{"formula": "Mg3MnS4", "sg": "P-43m", "xc": "HSE06, on the structure from r2SCAN", "ε∞": 3.98}
{"formula": "tetragonal CaAg2Ge2", "sg": "I4/mmm", "case": "(112) surface", "xc": "r2SCAN meta-GGA", "surface energy [J m-2]": 0.80}
{"formula": "Fe6BC", "sg": "Pmc21", "case": "(010) surface", "xc": "r2SCAN meta-GGA", "surface energy [J m-2]": 2.35}
{"formula": "Sr2CaMoO6", "sg": "I4/m", "xc": "r2SCAN+rVV10", "atomic volume [A^3/atom]": 13.6, "lab value": "Sr2CaMoO6 (P21/c): volume 13.79 Å³/atom (diffraction)"}
{"formula": "orthorhombic TiMoN2", "sg": "Pmmn", "xc": "r2SCAN meta-GGA", "remark": "without scattering by electrons; metallic, and in good metals electrons carry most of the heat; the lattice part leaves out scattering by electrons, so may be too high", "electronic thermal conductivity κe at 300 K estimated using the Wiedemann-Franz law [W/(m K)]": 28.00, "a-axis lattice thermal conductivity at 300 K (r2SCAN, phonon BTE) [W/(m K)]": 65.85, "κph(300 K) parallel to b from the Peierls–Boltzmann equation at the r²SCAN level [W/(m K)]": 54.18, "lattice thermal conductivity along the c axis at 300 K (BTE, r2SCAN) [W/(m K)]": 42.64, "isotopically pure average lattice thermal conductivity at 300 K (r2SCAN, BTE) [W/(m K)]": 65.72, "r2SCAN Boltzmann-transport lattice thermal conductivity κl along the best-conducting direction at 300 K [W/(m K)]": 65.85}
{"formula": "monoclinic CuGaSeS", "sg": "Cc", "case": "temperature: 300", "xc": "r2SCAN meta-GGA", "r2SCAN Boltzmann-transport lattice thermal conductivity κl along the best-conducting direction at 300 K [W/(m K)]": 8.26, "isotopically pure average lattice thermal conductivity at 300 K (r2SCAN, BTE) [W/(m K)]": 7.49, "τ_4ph⁻¹/τ_tot⁻¹ for heat-carrying modes (r2SCAN-BTE, T = 300 K) [%]": 11.4, "phonon MFP at 50% of cumulative κL at 300 K from the Boltzmann transport equation with r2SCAN [nm]": 153.0, "a-axis lattice thermal conductivity at 300 K (r2SCAN, phonon BTE) [W/(m K)]": 7.54, "κph(300 K) parallel to b from the Peierls–Boltzmann equation at the r²SCAN level [W/(m K)]": 6.49}
{"formula": "La3Mg4Si4", "sg": "Immm", "xc": "r2SCAN meta-GGA", "remark": "the magnetic order is undecided", "magnetization M [μB/atom]": 0.03}
{"formula": "monoclinic Hf4C3", "sg": "C2/m", "xc": "r2SCAN meta-GGA", "atomic volume [A^3/atom]": 14.3}